Calculated properties

[r2SCAN] Zr2C (P-3m1, #164) (remark: without LO-TO splitting): top optical phonon = 541 cm-1
[optB88-vdW] K4Na2Li2TeSe3 (Fmm2, #42): energy of mixing from K2NaLiTe2 and K2NaLiSe2 in the P-4m2 structure = 8.988 meV/atom
[r2SCAN] B2PSb (R3m, #160), ε_biax = +3% in the (0001) plane (remark: without LO-TO splitting): top optical phonon = 747 cm-1
[PBEsol] KBe2BO3F2 (R32): volume = 11.8 Å³/atom; vs lab value: volume = 11.78 Å³/atom (diffraction)
[HSE12] MgGaAlSeS2Te (P1), -0.8% biaxial strain in the (001) plane: computed band gap = 3.27 eV
[PBEsol+SOC] MgLa2YN (P4/mmm, #123) (remark: doubtful: it includes the strain energy of another functional's geometry): energy of formation = -0.34 eV/atom
[Tersoff (force field)] 33R-SiC (R3m): volume = 9.8 Å³/atom; vs lab value: SiC (P3m1): volume = 10.34 Å³/atom (diffraction)
[TM] TlZnInI2Br4 (C2) (remark: doubtful: the cell isn't fully relaxed): mean electron mass = 0.85 m_e
[r2SCAN+D3(BJ)] ZrSn3S8 (R-3m), on the lattice of ZrSn3Se8 (remark: without LO-TO splitting): top optical phonon = 313 cm-1
[HSE06] RhPtGe (F-43m): lowest optical phonon at the zone centre (negative if imaginary) = 194.5 cm⁻¹
[optB86b-vdW] Mg6NbV2Pb3 (C2/m, #12), at the lattice parameters of Mg6Ti2NbPb3: density of states within about 0.4 eV of the Fermi level = 0.700 states/eV per atom, spin polarisation near the Fermi level = 28.97 %, largest spin moment on one atom = 2.270 μB
[MACE-MPA-0 (machine-learned potential)] Cs2SrCdCl6 (Fm-3m, #225): volume = 33.7 Å³/atom